DFT results

Q: What does DFT-PBEsol give for the mercury zinc sulfide Hg4ZnS5 [I-4m2] (uniaxial strain ε = -0.5% along [100])?
A: The lowest optical phonon at the zone centre (negative if imaginary) is 20.96 cm⁻¹.

Q: What does GFN1-xTB (tight binding) give for Ag2 Br2 Hg1 I2 [P1]?
A: The mean electron mass is 0.42 m_e.

Experimentally, BiNbO4 (Pnna) has a highest zone-centre phonon of 894 cm⁻¹ (powder, Raman scattering at room temperature).
Task: estimate the DFT-r2SCAN result for bismuth niobate [I4_1/a] (remark: without LO-TO splitting).
Answer: top optical phonon 785 cm-1

Q: What does DFT-r2SCAN give for the indium aluminum arsenide In3AlAs4 [P-43m]?
A: The volume is 26.9 Å³/atom.

Task: estimate the DFT (LDA) result for the niobium silicide Nb2Si [P6_3/mmc].
Answer: computed band gap 0.00 eV

Task: estimate the DFT-r2SCAN result for As1 Cu1 S2 Sc2 [I-4m2] (remark: without LO-TO splitting).
Answer: top optical phonon 354 cm-1

Task: estimate the PET-MAD-S 1.6 (machine-learned potential) result for Ta2Mo5 [I4/mmm].
Answer: lowest optical phonon at the zone centre (negative if imaginary) 74.76 cm⁻¹

Q: What does DFT-PBEsol give for intermetallic Ta2W3 [R-3m]?
A: The density of states within about 0.2 eV of the Fermi level is 0.503 states/eV per atom.

Task: estimate the N12 result for the copper silicide Cu2Si [Immm].
Answer: energy of formation -0.13 eV/atom

Q: What does DFT-PBEsol give for intermetallic LiGaSn [Fmmm]?
A: The bulk modulus is 36 GPa.

In experiments on unstrained Si (Fd-3m), the volume is 20.02 Å³/atom (diffraction).
Q: What does DFT (LDA) give for hexagonal diamond Si [P63/mmc] (+2% biaxial strain in the (11-20) plane)?
A: The volume is 20.4 Å³/atom.

Task: estimate the MACE-MPA-0+D3(BJ) (machine-learned potential) result for Br1 Cl3 Li1 Na3 [P4/mmm].
Answer: volume 21.5 Å³/atom

Task: estimate the rVV10 result for strontium dithionate [R3].
Answer: shear modulus (Hill average) 4.37 GPa, Young's modulus (Hill average) 11.49 GPa, elastic constant C11 29.92 GPa, elastic constant C12 19.10 GPa, elastic constant C13 -1.38 GPa and elastic constant C33 15.34 GPa

Task: estimate the PET-OMAD-S (machine-learned potential) result for Cd2 Mg2 S1 Se3 [Imm2].
Answer: shear modulus (Hill average) 36.06 GPa, Young's modulus (Hill average) 91.89 GPa, highest zone-centre vibration of the computed cell 244.9 cm⁻¹, energy of mixing from MgCdS2 and MgCdSe2 in the I41/amd structure 9.477 meV/atom, Poisson's ratio (Hill average) 0.274 and longitudinal speed of sound in a polycrystal 4.619 km/s

Q: What does DFT-r2SCAN give for Fr2ScInI6 [Fm-3m]?
A: The computed band gap is 2.08 eV.

Q: What does PET-MAD-S 1.6 (machine-learned potential) give for B2 Ba1 Mg1 S6 Sr1 [Cm] (remark: doubtful: the cell and its end members may not have kept one structure)?
A: The energy of mixing from Ba2MgB2S6 and Sr2MgB2S6 in the C2/m structure is 3.490 meV/atom.

Q: What does DFT-r2SCAN give for the cesium lithium gold fluoride Cs2LiAuF6 [I4/mmm] (+2.25% [110]/[001] shear strain)?
A: The static permittivity is 11.4.

Task: estimate the DFT-PBEsol result for Al1 Cu2 In1 Pd2 Ti2 [P-4m2].
Answer: density of states within about 0.2 eV of the Fermi level 0.514 states/eV per atom, shear modulus (Hill average) 45.48 GPa, Young's modulus (Hill average) 124.3 GPa, elastic constant C11 249.4 GPa, elastic constant C12 67.86 GPa and elastic constant C13 146.6 GPa

Task: estimate the DFT-HSE06 result for intermetallic Mg2LaZn2 [I4/mmm] (ε_biax = -3% in the (110) plane, all other strains zero).
Answer: density of states within about 0.2 eV of the Fermi level 0.648 states/eV per atom, energy relative to the unstrained cell 17.38 meV/atom and mean in-plane stress, positive in tension -4.238 GPa

Task: estimate the PET-MAD-S 1.6 (machine-learned potential) result for C1 Ge3 Pb1 Si3 [Pmm2].
Answer: lowest optical phonon at the zone centre (negative if imaginary) 79.48 cm⁻¹

Task: estimate the DFT-r2SCAN result for Ca3AlN3 [P4/mmm] (-1% uniaxial strain along [001]).
Answer: lowest optical phonon at the zone centre (negative if imaginary) 121.7 cm⁻¹

Task: estimate the DFT-HSE06 result for the strontium copper chloride SrCuCl4 [I4/mcm] (remark: not the ground state).
Answer: computed band gap 2.39 eV

Task: estimate the PET-OMat-S (machine-learned potential) result for intermetallic In2PdNi [P4/mmm] (+4.5% [001]/[100] shear strain) (remark: without LO-TO splitting).
Answer: top optical phonon 188 cm-1

Q: What does PET-OMAD-S (machine-learned potential) give for intermetallic TiRuZnSn [I-4m2]?
A: The lowest optical phonon at the zone centre (negative if imaginary) is 116.0 cm⁻¹.

Q: What does HISS give for intermetallic W3Hg [Pm-3n] (constrained to the Ta3Hg lattice)?
A: The density of states within about 0.2 eV of the Fermi level is 0.203 states/eV per atom.

Experiment gives unstrained ZnS (F-43m) a volume of 20.51 Å³/atom (diffraction).
Q: What does DFT-PBEsol give for zinc-blende ZnS (uniaxial strain ε = -1% along [001])?
A: The volume is 19.1 Å³/atom.

Task: estimate the DFT (LDA) result for the hafnium palladium copper silicide HfPdCuSi2 [I-4m2].
Answer: volume 14.3 Å³/atom

Task: estimate the DFT-PBEsol result for intermetallic CsK3Au2Bi2 [Pm].
Answer: volume 36.4 Å³/atom

Q: What does DFT-r2SCAN give for nickel germanide [Pmmn]?
A: The density of states within about 0.2 eV of the Fermi level is 0.298 states/eV per atom and the mean Fermi velocity is 6.196 10⁵ m/s.

Q: What does DFT-r2SCAN give for intermetallic Sr4NiAu [P4/mmm]?
A: The volume is 35.1 Å³/atom.

Task: estimate the AM05 result for the yttrium nickel tin germanide Y2Ni8SnGe [Immm].
Answer: density of states within about 0.4 eV of the Fermi level 0.763 states/eV per atom

Task: estimate the r²SCAN+SOC result for Ga3 Sb1 Se4 Te2 [Cm].
Answer: computed band gap 0.93 eV